Computed values

ordered Zn0.25Cd0.5Hg0.25Se (Cm) was studied in r2SCAN+SOC, where its average electron effective mass equals 0.07 m0.
Within r2SCAN+SOC, InLaO3 (P6_3/mmc) (ε_[11-20] = -3%, uniaxial) is found to have an average volume per atom of 16 Å³/atom. In the lab, unstrained InLaO3 (Pnma) shows a volume of 13.97 Å³/atom (295 K, diffraction).
ordered HgSi0.25Ge0.75 (Pmm2) was studied in r2SCAN, where its average volume per atom equals 27 Å³/atom.
Within PET-OMat-S (machine-learned potential), ordered GeS0.375Se0.125Te0.5 (R-3m) is found to have a stiffness matrix element C44 of 46.61 GPa, a polycrystalline Poisson's ratio ν (Hill average) of 0.234, a polycrystalline P-wave velocity of 3.851 km s⁻¹, a polycrystalline transverse sound velocity of 2.269 km s⁻¹ and an elastic Debye temperature θ_D of 260.0 K.
Within PBEsol, CdPb5S2Se4 (P1) (with the lattice vectors of CdHg5S2Se4) is found to have a calculated E_g (direct) of 0.551 eV.
Se3Te3TiZr2 (P3m1) was studied in PBEsol, where its density of states within about 0.2 eV of the Fermi energy equals 0.330 states/eV per atom.
Ir2La2Ni (C2/m) was studied in r2SCAN-L, where its calculated VBM–CBM gap equals 0.0 eV.
Within HSE06, GaAl3N4 (P-43m) (-0.75% biaxial strain in the (111) plane) is found to have a calculated E_g (direct) of 4.638 eV. Measurements on Al0.75Ga0.25N (alloy, wurtzite, P63mc) find a band gap of 5.25 eV (film, 300 K, deep-UV photoluminescence).